Computed values

- rhombohedral NaB₂NbO₆ (R-3, rhombohedral): N12 volume per atom 11.0 Å3/atom
- cubic NbW₂Mo (Fm-3m, cubic): rev-vdW-DF2 C44 104.0 GPa, VRH Poisson's ratio 0.310, polycrystalline P-wave velocity 5.509 km s⁻¹, transverse sound velocity v_t of the polycrystalline aggregate 2.893 km s⁻¹, Debye temperature from elastic wave velocities 380.7 K
- MgCuAl (I4mm): DFT (PBEsol) C13 67.56 GPa, C33 91.85 GPa, C44 39.95 GPa, direction-averaged Drude plasma frequency 7.746 eV, free-carrier plasma energy in the ab plane 7.480 eV, intraband plasma frequency ω_p (E ∥ c) 8.251 eV
- GaSc2Al3N6 (P3m1): DFT (PBEsol) orientationally averaged effective hole mass (harmonic average) 0.636 m_0
- CdSiPBi (I212121), +2.4% uniaxial strain along [010], other dimensions held: AM05 computed band gap 0.00 eV
- tetragonal SrLa₂Au (P4mm, tetragonal): PET-OMat-S (machine-learned potential) (remark: without LO-TO splitting) highest Γ-point phonon frequency 107 1/cm
- tetragonal La₂TiNbGe₂ (P-4m2, tetragonal), (001)-plane biaxial strain: +2%: AM05 computed band gap 0.00 eV
- tetragonal Zn₅Cu₃ (P4/mmm, tetragonal): DFT (PBEsol) softest optical mode frequency at q = 0 (negative if unstable) 71.95 1/cm
- tetragonal Hf₂LiIn (P4/mmm, tetragonal): hybrid DFT (HSE06) enthalpy of formation 0.08 eV/atom
- tetragonal RbK₂OCl (P4/mbm, tetragonal): DFT (r2SCAN) C13 12.12 GPa, C33 50.84 GPa, C44 10.14 GPa, VRH Poisson's ratio 0.269, polycrystalline P-wave velocity 3.788 km s⁻¹, transverse sound velocity v_t of the polycrystalline aggregate 2.130 km s⁻¹
- monoclinic Ba₄PIBr₄ (Cm, monoclinic): DFT (PBEsol) volume per atom 39.5 Å3/atom
- orthorhombic Ca₂Fe₄B₄ON (Cmmm, orthorhombic): DFT (PBEsol) computed band gap 0.00 eV
- tetragonal CrW₃Sb₈ (P422, tetragonal): hybrid DFT (HSE06) (remark: not the ground state) computed band gap 0.00 eV
- tetragonal BaPtZn₂Si (I4mm, tetragonal): r²SCAN+SOC enthalpy of formation -0.53 eV/atom
- tetragonal TiCu₄Al₃ (P4/mmm, tetragonal): PET-OMat-S (machine-learned potential) enthalpy of formation -0.26 eV/atom
- trigonal Pd₂Cd₃ (P-3m1, trigonal): hybrid DFT (HSE06) compression modulus 86 GPa
- cubic Ru₃NbN₄ (Pm-3m, cubic): DFT (r2SCAN) density of states within about 0.2 eV of the Fermi energy 0.655 states/eV per atom, DOS spin polarization near E_F -61.52 %
- tetragonal KAlSiO₄ (I-4, tetragonal), (110)-plane biaxial strain: +2.4%: DFT (r2SCAN) volume per atom 15.8 Å3/atom [expt.: unstrained KAlSiO4 (P63): volume 14.35 Å³/atom (diffraction)]
- Sc3Bi2Te (C2/m): PET-OMat-S (machine-learned potential) highest Γ-point phonon frequency of the simulation cell 195.1 1/cm
- triclinic CuHg₂GaSe₃S (P1, triclinic): DFT (r2SCAN) highest Γ-point phonon frequency of the simulation cell 321.0 1/cm, mixing energy relative to CuHg₂GaSe₄ and CuHg₂GaS₄ in the I-4 structure 2.206 meV atom⁻¹
- chalcopyrite lithium indium selenide: DFT (PBEsol) softest optical mode frequency at q = 0 (negative if unstable) 57.97 1/cm, orientationally averaged electronic relative permittivity ε_r,∞ 6.066, direction-averaged n(0) 2.463, linear birefringence (e-ray index minus o-ray index) 0.083 [expt.: LiInSe2 (Pna21): refractive index 2.2977 (single crystal, at 1000 nm, least principal value, as-grown crystal, n_X)]
- MgZnGeS4 (I-4): PET-OMat-S+D3(BJ) (machine-learned potential) C44 35.22 GPa, VRH Poisson's ratio 0.267, polycrystalline P-wave velocity 4.826 km s⁻¹, transverse sound velocity v_t of the polycrystalline aggregate 2.721 km s⁻¹, Debye temperature from elastic wave velocities 326.1 K
- tetragonal AgPd₅Al₄ (P4/mmm, tetragonal): PET-OMat-S (machine-learned potential) (remark: without LO-TO splitting) highest Γ-point phonon frequency 301 1/cm
- diindium pentatelluride(I): DFT-LDA m_e* 0.18 m_0
- rhombohedral CdHg₂Zn₂S₅ (R3m, rhombohedral): DFT (PBEsol) m_e* 0.07 m_0
- hexagonal Sc₂GeSe (P6₃/mmc, hexagonal): DFT (r2SCAN) mass density 4.753 g/cm^3, avg. NN distance r_NN 2.730 Å, length of lattice vector a 3.864 Å, cell parameter along the c axis 13.05 Å, avg. NN distance at the Se site (6 neighbors) 2.837 Å
- rhombohedral CdZn₆S₇ (R3m, rhombohedral): hybrid DFT (HSE06) computed lowest direct bandgap 2.739 eV
- Cd7S2Se3Te2 (R3m): hybrid DFT (HSE06) volume per atom 29.7 Å3/atom
- orthorhombic Ag₅Cu (Pmmm, orthorhombic): DFT (PBEsol) compression modulus 125 GPa
- alpha-tin(II) sulfide (Pnma, orthorhombic): DFT-LDA softest optical mode frequency at q = 0 (negative if unstable) 43.75 1/cm
- CaHOBr (P63mc): DFT (r2SCAN) softest optical mode frequency at q = 0 (negative if unstable) 53.35 1/cm, orientationally averaged electronic relative permittivity ε_r,∞ 3.040, direction-averaged n(0) 1.744, linear birefringence (e-ray index minus o-ray index) -0.010
- Mg4Te3O (P-43m): rVV10 (remark: without LO-TO splitting) highest Γ-point phonon frequency 371 1/cm